Computed values

B2 cobalt monosilicide by MS-B86bl (remark: doubtful: it includes the strain energy of another functional's geometry) → total energy with respect to the P213 structure 142.4 meV atom⁻¹
Au₃SF₂ in Immm, +2.4% uniaxial strain along [100], other dimensions held by HSE06+D3(BJ) → computed band gap Eg 0.00 eV
Mg3CdS4 in Cmmm by PBEsol+D3(BJ) → mean atomic volume 17.7 Å³ per atom
AgNCO in Cmcm, +2% biaxial strain in the (100) plane, other dimensions held by DFT (LDA) (remark: doubtful: it relaxed to a cell whose proportions differ from the given one's by over 8%) → strain energy per atom 5.213 meV atom⁻¹, average in-plane normal stress (+ tensile, − compressive) 2.859 GPa
carbon bisulfide (CS₂) in R3̄c by B3PW91 → computed smallest valence-to-conduction band gap at the same k-point 4.352 eV
ordered MgSe₀.₇₅Te₀.₂₅ in Cm, +1% uniaxial strain along [010], other dimensions held by DFT-r2SCAN → computed band gap Eg 2.69 eV
MgRhPtAl in F4̄3m by rVV10 → E_f -0.88 eV atom⁻¹
Y₃Lu₃WO₁₂ in R3 by DFT-r2SCAN → highest Γ-point phonon frequency of the simulation cell 801.8 cm^-1, ΔH_mix relative to Y₆WO₁₂ (R3̄) and Lu₆WO₁₂ (R3̄) 1.866 meV atom⁻¹
Lu2Pd2Ge in Immm by OFR2 → mean atomic volume 19.2 Å³ per atom
Ni₈Sn in I4/mmm, -1.5% biaxial strain in the (001) plane by HSE03 → near-Fermi-level density of states (DOS, window half-width ≈ 0.2 eV) 0.354 states/eV per atom, spin polarisation near the Fermi level -22.52 %, largest atomic spin magnetic moment 0.830 μB
Sr₂PtO₄ in Cmmm by DFT-PBEsol → K0 98 GPa
SrMgZn2 in R-3m by DFT-PBEsol → single-crystal elastic constant C13 18.43 GPa, single-crystal elastic constant C33 46.66 GPa, single-crystal elastic constant C44 11.97 GPa, polarization-averaged intraband plasma energy 5.198 eV, unscreened plasma energy in the basal plane 5.731 eV, Drude plasma energy ħω_p along the c axis 3.919 eV
zinc carbodiimide (ZnCN₂) in C2/m by DFT-PBEsol (remark: doubtful: it relaxed to a cell whose proportions differ from the given one's by over 8%) → highest Γ-point phonon frequency of the simulation cell 2073 cm^-1
Zr₂S₄Br₃Cl in P1 by SevenNet-l3i5+D3(BJ) (machine-learned potential) → mean atomic volume 24.9 Å³ per atom
Pb₄Cd₂S₃Se₃ in C2/m, +2.25% uniaxial strain along [010], other dimensions held by DFT-r2SCAN (remark: without LO-TO splitting) → top zone-centre optical mode 203 cm^-1
Ba3SnS4 in Pmm2, at 8 GPa by DFT-PBEsol → min. optical phonon freq. at Γ (imag. as negative) 22.66 cm^-1, average high-frequency dielectric constant 8.382, polarization-averaged long-wavelength refractive index 2.895
NbIr₂Al in Fm3̄m by DFT-HSE06 → near-Fermi-level density of states (DOS, window half-width ≈ 0.2 eV) 1.115 states/eV per atom, average Fermi velocity 2.629 10⁵ m/s
MgGeP2 in I-42d, -1% biaxial strain in the (100) plane by r2SCAN+D3(BJ)-ATM → mean atomic volume 21.6 Å³ per atom
potassium magnesium orthovanadate (KMgVO₄) in Cmcm by DFT-PBEsol → average electron effective mass 4.72 m0
Sr₂SnPbO₆ in Cm by DFT-PBEsol → mean atomic volume 15.6 Å³ per atom
L12 Pt3Sn in Pm-3m by LAK → mean atomic volume 17.0 Å³ per atom [expt.: volume 16.00 Å³/atom (diffraction)]
MoZn₂Al in P4/mmm by DFT-PBEsol → single-crystal elastic constant C13 120.4 GPa, single-crystal elastic constant C33 216.6 GPa, single-crystal elastic constant C44 105.6 GPa, Poisson's ratio (Hill) 0.293, isotropic aggregate VP 5.768 km s⁻¹, S-wave velocity of the polycrystalline material 3.121 km s⁻¹
TiNH in F-43m by DFT-PBEsol → mean atomic volume 8.3 Å³ per atom
Ga₂AlAs₃ in P3m1, at 2 GPa by PET-MAD-S 1.6+D3(BJ) (machine-learned potential) → mean atomic volume 21.9 Å³ per atom